Formula	Space group	Case	Theory	Remark	Result	measured
BaIn2Te4	Cccm	-	r²SCAN+rVV10	-	density 5.51 g/cm³; energy above competing phases -56 meV/atom; cohesive energy 3.46 eV/atom	-
AgGaTeS	Cc	arsenic dopant on a sulfur site (As_S)	the study of a defect (r²SCAN+rVV10, along one configuration coordinate)	-	width of the defect's emission band at half its height, at 300 K 0.20 eV	-
RbPt5Ge2	P4/mmm	-	r²SCAN	-	formation energy -0.26 eV per atom	-
BiSc3Te2	Immm	-	r²SCAN+rVV10, Reuss's bound at 300 K	-	Reuss bulk modulus at 300 K by r2SCAN 64.0 GPa	-
ordered In0.875Al0.125As	F-43m	vanadium dopant on an aluminum site	the study of a defect (r²SCAN+rVV10, against HSE06's band edges)	-	defect's formation energy in mid-gap, under the growth that favours it 1.13 eV; defect's formation energy in mid-gap on its cheapest site, under the growth that favours it 1.13 eV	-
Na2Cu(C3H2O3N3)4·6H2O	P-1	-	r²SCAN+rVV10	-	volume 8.9 Å³ per atom	-
Be2SnGeAs4	I-4	-	r²SCAN	-	electronic permittivity by r2SCAN 11.37	-
elpasolite-type (NH4)2NaInF6(110)	-	-	r²SCAN	perhaps lowered by a distortion	surface energy 0.43 J/m²	-
CsSc(SeO3)2	P63	-	r²SCAN+rVV10	-	formation energy -1.93 eV per atom	-
Mg2In2Te5	P-3m1	-	HSE	-	calculated least direct gap 1.17 eV; calculated band gap with spin-orbit coupling 0.90 eV; density 5.02 g/cm³; energy above competing phases 30 meV/atom	-
Li4Ni3Sn5O16	P1	-	HSE	-	calculated least direct gap 2.31 eV; density 5.77 g/cm³; energy above competing phases 17 meV/atom	-
ordered Zr0.75Ti0.25C	R-3m	-	r²SCAN	-	volume 12.4 Å³ per atom	-
GaHf6N3	P21/m	-	DFT-LDA	-	bulk modulus 184 GPa	-
Zr4Pd2N(111)	Fd-3m	-	r²SCAN	on the Zr3N side of (111), O next to Zr, H to N and Zr	barrier to splitting adsorbed H2O in r2SCAN 0.04 eV; transition-state energy for splitting H2O in r2SCAN -0.971 eV	-
Ba2CuScO4(110)	P4/mmm	-	r²SCAN+rVV10	-	surface energy 1.07 J/m²	-
Hf6N	P-31m	-	r²SCAN+rVV10	-	shear modulus 80 GPa; Young's modulus 200 GPa	-
SrSm2Se4(110)	I-42d	-	r²SCAN+rVV10	-	surface energy 0.85 J/m²	-
Lu12NbSb3O28(30-1)	C2/m	-	r²SCAN	-	ionization energy 6.23 eV	-
Cu2MgSnTe4(001)	I-42m	-	r²SCAN	on (001), next to Cu and Te	barrier to splitting gaseous H2 in r2SCAN 1.742 eV; energy of H2's fragments side by side in r2SCAN 1.67 eV; transition-state energy for splitting H2 in r2SCAN 1.74 eV	-
ZnBe3Se4	I-42m	-	HSE	-	calculated least direct gap 3.53 eV; calculated band gap with spin-orbit coupling 3.38 eV	-
MgSn(BO3)2	R-3	-	r²SCAN, averaged at 300 K, over all directions	-	mean hole mass 3.42 mₑ	-
gold(211)	-	-	RPBE	-	work function 4.94 eV	Au (Fm-3m): work function 5.3 eV (approximate)
La6MoO12	R-3	-	r²SCAN+U	-	bulk modulus 131 GPa	-
MnCuGa(10-13)	P63/mmc	-	r²SCAN	-	work function 4.18 eV	-
Ag3BiSe4	C2/m	-	r²SCAN+rVV10	-	density 7.76 g/cm³; energy above competing phases 27 meV/atom; cohesive energy 3.05 eV/atom; states at Fermi level 0.37 per eV per atom	-
Ba16Zr3Ti12RuO48	P1	-	HSEsol	-	calculated band gap 1.87 eV	-
ordered Mg0.75Zn0.25S	P-43m	-	HSE	-	calculated band gap 4.16 eV	-
Y4P3Se(001)	I4/mmm	-	r²SCAN	on the YP side of (001), next to P and Y	barrier to splitting adsorbed H2 in r2SCAN 1.65 eV; barrier to splitting gaseous H2 in r2SCAN 1.487 eV; energy of H2's fragments side by side in r2SCAN 1.41 eV; transition-state energy for splitting H2 in r2SCAN 1.49 eV	-
CuBe15S16	I-42m	-	r²SCAN	-	density 2.52 g/cm³; energy above competing phases 25 meV/atom; cohesive energy 4.51 eV/atom	-
Nb2Be17(0001)	R-3m	-	RPBE	-	adsorption energy of H by RPBE -0.71 eV; adsorption energy of S by RPBE -2.86 eV; adsorption energy of H less that of S by RPBE 2.15 eV	-
BaVN2	Cmce	-	HSE	-	calculated band gap 1.19 eV	-
delafossite CuAlO2	R-3m	-	r²SCAN+rVV10	-	bulk modulus 192 GPa	bulk modulus 200 GPa (high-pressure X-ray diffraction)